PBEsol gives SrMn2Sb2 (P-3m1) (+2% biaxial strain in the (0001) plane, other dimensions held) (remark: not the ground state; without LO-TO splitting) a highest zone-center phonon of 226 cm⁻¹.

PBEsol gives Ga3Al3InP4Sb3 (No. 8) (+3% biaxial strain in the (001) plane) (remark: without LO-TO splitting) a highest zone-center phonon of 394 cm⁻¹.

HSE12s gives Ag3Hg2 (No. 12) (remark: without LO-TO splitting) a highest zone-center phonon of 118 cm⁻¹.

HSE06+D3(BJ) gives 2H-NbS2 (No. 194) (+2.4% biaxial strain in the (0001) plane, other dimensions held) (remark: without LO-TO splitting) a highest zone-center phonon of 414 cm⁻¹. Measurements on unstrained NbS2 (3-layer polytype, R3m) find a highest zone-centre phonon of 450 cm⁻¹ (Raman spectroscopy).

PBEsol predicts that GaAgPH (No. 156) (on the lattice of KGaPH) (remark: without LO-TO splitting) has a highest zone-center phonon of 1532 cm⁻¹.

MACE-MPA-0 (machine-learned potential) predicts that Zn2SnGeP4 (I-4) (remark: without LO-TO splitting) has a highest zone-center phonon of 335 cm⁻¹.

PET-OMAD-S (machine-learned potential) predicts that K2ScTlI6 (R3) (remark: without LO-TO splitting) has a highest zone-center phonon of 185 cm⁻¹.

PET-OMat-S (machine-learned potential) predicts that RhRuZrZn (No. 216) (remark: without LO-TO splitting) has a highest zone-center phonon of 183 cm⁻¹.